As measured, unstrained NiO (Fm-3m) has a volume of 9.08 Å³/atom (diffraction). DFT-PBEsol predicts that NiO in R3̄m, #166 (uniaxial strain ε = -1.2% along [0001]) has a mean atomic volume of 8.7 Å³ per atom.
PET-OMat-S (machine-learned potential) gives TiTaCo₆ in P4/mmm, #123 a mean atomic volume of 11.7 Å³ per atom.
Measurements on unstrained Sn (I41/amd) find a volume of 27.06 Å³/atom (298 K, diffraction). GFN1-xTB (tight binding) predicts that beta-Sn in I4₁/amd, #141 ((001) plane strained biaxially by -2%) has a mean atomic volume of 21.4 Å³ per atom.
SevenNet-l3i5 (machine-learned potential) predicts that HfW2GeO8 in P4/mmm has a mean atomic volume of 10.5 Å³ per atom.
In experiments on CaZn2As2 (P-3m1), the volume is 21.03 Å³/atom (diffraction). DFT-PBE gives CaZn₂As₂ in P3̄m1, #164 a mean atomic volume of 21.4 Å³ per atom.
GFN1-xTB (tight binding) predicts that ordered Ge₀.₅Si₂.₅N₄ in Pm, #6 ((001) plane strained biaxially by +1.5%) has a mean atomic volume of 11.8 Å³ per atom.
As measured, Sb (R-3m) has a volume of 30.21 Å³/atom (299 K, diffraction). DFT-PBE predicts that bcc Sb has a mean atomic volume of 27.0 Å³ per atom.
PBE+D3(BJ) predicts that AgH₄BiO₄ in P2/m, #10 has a mean atomic volume of 11.2 Å³ per atom.